Calculated properties

compound & symmetry & system & theory & remark & result & lab value \\
\hline
Ti-Ta-Ni-Al compound Ti$_{2}$TaNi$_{2}$Al$_{11}$ & P4mm, No. 99 & - & PET-OMat-S (machine-learned potential) & - & elastic stiffness c44 67.28 GPa & - \\
aluminum niobate & Imm2, No. 44 & - & PBE & - & lattice parameter a 3.821 Å; length of lattice vector b 6.030 Å; c 8.858 Å; calculated density 2.992 g/cm^3; average nearest-neighbor distance 1.839 Å; smallest first-neighbour distance of aluminum 1.794 Å & - \\
B1 gallium arsenide & - & - & MACE-MPA-0 (machine-learned potential) & - & heat of formation -0.06 eV per atom & GaAs (F-43m): formation enthalpy -17 kcal/mol (298 K) \\
RbLaS2 & R-3m & -2% biaxial strain in the (0001) plane & PBE & - & lattice parameter a 4.238 Å; c 23.38 Å; calculated density 3.952 g/cm^3; average nearest-neighbor distance 3.022 Å; smallest first-neighbour distance of lanthanum 2.901 Å; longest La bond length in the first coordination shell 2.901 Å & unstrained RbLaS2 (α-NaFeO2 type, R-3m): a = 4.292, c = 22.89 Å (X-ray diffraction) \\
GaSb3N4 & P-43m & - & r2SCAN & - & cell volume per atom 16.6 Å^3/atom & - \\
trigonal iridium ditelluride & - & (0001) in-plane biaxial strain of +3%, no out-of-plane cell relaxation & PBE+D3(BJ) & without LO-TO splitting & highest-frequency Γ mode without LO–TO splitting 164 cm^-1 & - \\
GaAlNP & P3m1, No. 156 & - & r2SCAN & - & cell volume per atom 15.5 Å^3/atom & - \\
ordered GaP$_{0.5}$Sb$_{0.5}$ & Pmm2, No. 25 & - & SevenNet-0 (machine-learned potential) & - & heat of formation -0.23 eV per atom & - \\
ordered Ga$_{0.5}$Al$_{0.5}$N & P3m1, No. 156 & - & LDA & - & average ε$_{∞}$ 5.097; polarization-averaged long-wavelength refractive index 2.258; optical anisotropy Δn (n$_{e}$ − n$_{o}$) 0.036 & Ga0.5Al0.5N (alloy, P63mc): electronic permittivity 4.4 (film, in the basal plane, infrared ellipsometry) \\
lead cobalt manganese oxide (PbCo$_{3}$Mn$_{4}$O$_{12}$) & R-3, No. 148 & - & r2SCAN & - & maximum site-projected spin moment 3.810 μ_B & - \\
Ti-V compound Ti$_{7}$V & P-6m2, No. 187 & +1% equibiaxial strain in (0001) & PBEsol & - & lattice parameter a 2.903 Å; c 18.00 Å; calculated density 4.879 g/cm^3; average nearest-neighbor distance 2.783 Å; smallest first-neighbour distance of vanadium 2.696 Å; longest V bond length in the first coordination shell 2.903 Å & - \\
cubic barium titanate & - & at p = 4 GPa & TPSS & - & theoretical band gap 1.99 eV & BaTiO3 (Pm-3m) at ambient pressure: band gap 3.41 eV (thermal gap from high-temperature equilibrium conductivity (above 600 C), conductivity minimum vs PO2) \\